Within GGA-PBEsol, Si₂VMo₂N₅ [No. 160] is found to have a lattice constant a of 2.756 Å, a lattice constant c of 39.85 Å, a density of 7.016 g/cm³, a mean distance to the nearest neighbour of 1.976 Å, a shortest distance from V to its first shell of neighbours of 2.053 Å and a longest distance from V to its first shell of neighbours of 2.222 Å. Within GGA-PBEsol, Pb2ZrSnO6 [P4mm] (-2.4% uniaxial strain along [001]) is found to have a lattice constant a of 5.832 Å, a lattice constant c of 4.087 Å, a density of 8.605 g/cm³, a mean distance to the nearest neighbour of 2.135 Å, a shortest distance from Zr to its first shell of neighbours of 1.974 Å and a longest distance from Zr to its first shell of neighbours of 2.113 Å. Eu2YGe3Si2 [Fdd2] was studied in PBE+U, where its lattice constant a equals 6.044 Å, its lattice constant b equals 18.06 Å and its lattice constant c equals 13.84 Å. Ni₃Sn₂Bi₂ [No. 8] was studied in GGA-PBEsol, where its lattice constant a equals 12.44 Å, its lattice constant b equals 4.105 Å, its lattice constant c equals 5.375 Å, its density equals 10.41 g/cm³, its mean distance to the nearest neighbour equals 2.619 Å and its β of the conventional cell equals 105.0 °. Within r²SCAN, HfZrTi₂O₈ [No. 89] (under uniaxial strain of -3% in the [110] direction) is found to have a lattice constant a of 5.041 Å, a lattice constant c of 4.894 Å, a density of 6.596 g/cm³, a mean distance to the nearest neighbour of 1.916 Å, a shortest distance from O to its first shell of neighbours of 1.867 Å and a longest distance from O to its first shell of neighbours of 1.871 Å. NiCdO4 [Imma] (at 9 GPa) was studied in GGA-PBEsol, where its lattice constant a equals 5.119 Å, its lattice constant b equals 5.823 Å, its lattice constant c equals 9.626 Å, its density equals 5.442 g/cm³ and its mean distance to the nearest neighbour equals 1.732 Å. 2H-tungsten diselenide [No. 194] (under uniaxial strain of -4.5% in the [0001] direction) was studied in PBE+D3(BJ), where its lattice constant a equals 3.293 Å, its lattice constant c equals 12.21 Å, its density equals 9.896 g/cm³, its mean distance to the nearest neighbour equals 2.530 Å, its shortest distance from W to its first shell of neighbours equals 2.530 Å and its longest distance from W to its first shell of neighbours equals 2.530 Å. Experiment gives unstrained WSe2 (P63/mmc) a density of 9.32 g/cm³. Experiment gives unstrained WSe2 (hexagonal, P63/mmc) a = 3.28, c = 12.98 Å. tetragonal perovskite SRO [No. 140] (ε_biax = -1% in the (001) plane) was studied in r²SCAN, where its lattice constant a equals 5.469 Å, its lattice constant c equals 8.052 Å, its density equals 6.527 g/cm³, its mean distance to the nearest neighbour equals 2.094 Å, its shortest distance from Sr to its first shell of neighbours equals 2.549 Å and its longest distance from Sr to its first shell of neighbours equals 3.059 Å. In the lab, unstrained SrRuO3 (orthorhombic, Pnma) shows a density of 6.484 g/cm³. Hf₃Ni₄Ge₄ [No. 71] was studied in GGA-PBE, where its lattice constant a equals 3.912 Å, its lattice constant b equals 6.513 Å and its lattice constant c equals 12.92 Å. Within LDA, PtNiSi₂ [No. 26] (ε_biax = +2% in the (010) plane) is found to have a lattice constant a of 3.493 Å, a lattice constant b of 5.642 Å, a lattice constant c of 5.447 Å, a density of 9.590 g/cm³, a mean distance to the nearest neighbour of 2.309 Å and a shortest distance from Si to its first shell of neighbours of 2.281 Å. Within GGA-PBEsol, BST50 [No. 8] (ε_biax = +1.6% in the (010) plane) is found to have a lattice constant a of 5.683 Å, a lattice constant b of 5.542 Å, a lattice constant c of 8.017 Å, a density of 5.481 g/cm³, a mean distance to the nearest neighbour of 2.047 Å and a shortest distance from Ba to its first shell of neighbours of 2.774 Å. PtNiGeSi [No. 26] was studied in GGA-PBEsol, where its lattice constant a equals 3.516 Å, its lattice constant b equals 5.894 Å, its lattice constant c equals 5.414 Å, its density equals 10.49 g/cm³ and its mean distance to the nearest neighbour equals 2.342 Å. Within PBE+D3(BJ), InGa₃Se₃S [No. 156] is found to have a lattice constant a of 3.794 Å, a lattice constant c of 16.04 Å, a density of 4.926 g/cm³, a mean distance to the nearest neighbour of 2.481 Å, a shortest distance from Ga to its first shell of neighbours of 2.445 Å and a longest distance from Ga to its first shell of neighbours of 2.624 Å. Within GGA-PBE, Sn₇Ge [No. 215] is found to have a lattice constant a of 6.548 Å, a density of 5.344 g/cm³, a mean distance to the nearest neighbour of 2.789 Å, a shortest distance from Sn to its first shell of neighbours of 2.742 Å and a longest distance from Sn to its first shell of neighbours of 2.868 Å. Within PBE+U, Na₂FeS₂O₈ [No. 15] is found to have a lattice constant a of 10.19 Å, a lattice constant b of 8.173 Å, a lattice constant c of 9.094 Å and a β of the conventional cell of 118.4 °. Within r²SCAN, beta-diantimony tetroxide is found to have a lattice constant a of 12.10 Å, a lattice constant b of 4.865 Å, a lattice constant c of 5.397 Å, a density of 6.636 g/cm³, a mean distance to the nearest neighbour of 1.997 Å and a β of the conventional cell of 104.3 °. Measurements on it find a = 12.061, b = 4.836, c = 5.383 Å (single crystal, single-crystal X-ray diffraction, on the paper's own axes). Measurements on SbO2 (phase not stated) find a density of 6.641 g/cm³ (powder, specific gravity, heated at 740-830 C for 21 h).